Simulation summary

HSEsol predicts that tellurium (space group #152) has a calculated minimum direct band gap of 0.746 eV. In experiments on Te (P3121), the band gap is 0.33 eV.
optB88-vdW gives a sheet of 2H-tungsten ditelluride (3-layer-thick film) a calculated minimum direct band gap of 0.912 eV.
BLYP gives a (110)-oriented surface of zinc blende indium antimonide (space group #216) (slab thickness = 11.7 Å) a calculated minimum direct band gap of 0.428 eV. In the lab, bulk InSb (zincblende, F-43m) shows a band gap of 0.18 eV (298 K).
HSEsol gives a (0001)-oriented surface of β-silicon nitride (slab thickness = 7.3 Å) a calculated minimum direct band gap of 3.184 eV. In experiments on bulk Si3N4 (Fd-3m), the band gap is 4.85 eV (powder, soft X-ray emission and absorption).
HSE06@PBE predicts that rubidium monoxide (space group #166) has a calculated minimum direct band gap of 1.853 eV.
HSE06 hybrid DFT predicts that a sheet of BiSbSe3 (space group #160) (3-layer-thick film) has a calculated minimum direct band gap of 0.548 eV.
HSEsol gives a (001)-oriented surface of galena (lead(II) sulfide) (slab thickness = 9.0 Å) a calculated minimum direct band gap of 1.445 eV. Measurements on bulk PbS (rocksalt, Fm-3m) find a smallest direct gap of 0.41 eV (300 K, direct).
HSE06@PBE gives a (0001)-oriented surface of phenacite-type germanium nitride (slab thickness = 6.2 Å) a calculated minimum direct band gap of 2.189 eV.
DFT (PBEsol) predicts that AlScGaN3 (space group #107) has a calculated minimum direct band gap of 0.743 eV.
DFT (PBEsol) gives a (001)-oriented surface of orthorhombic SrCuO2 (slab thickness = 3.9 Å) a calculated minimum direct band gap of 0.549 eV. As measured, SrCuO2 (Cmcm) has an optical gap of 1.42 eV (roughly, for light polarised along the Cu–O chains, at 300 K, by optical absorption and photoreflectance, on a single crystal).
HSE06@PBE gives the (11-20) surface of CdHgS2 (space group P3m1) (8.4 Å film) a calculated minimum direct band gap of 2.137 eV.
r2SCAN meta-GGA predicts that a (11-20)-oriented surface of titanium dioxide (space group #180) (slab thickness = 12.4 Å) has a calculated minimum direct band gap of 3.646 eV. In the lab, bulk TiO2 (anatase, I41/amd) shows a smallest direct gap of 3.5 eV.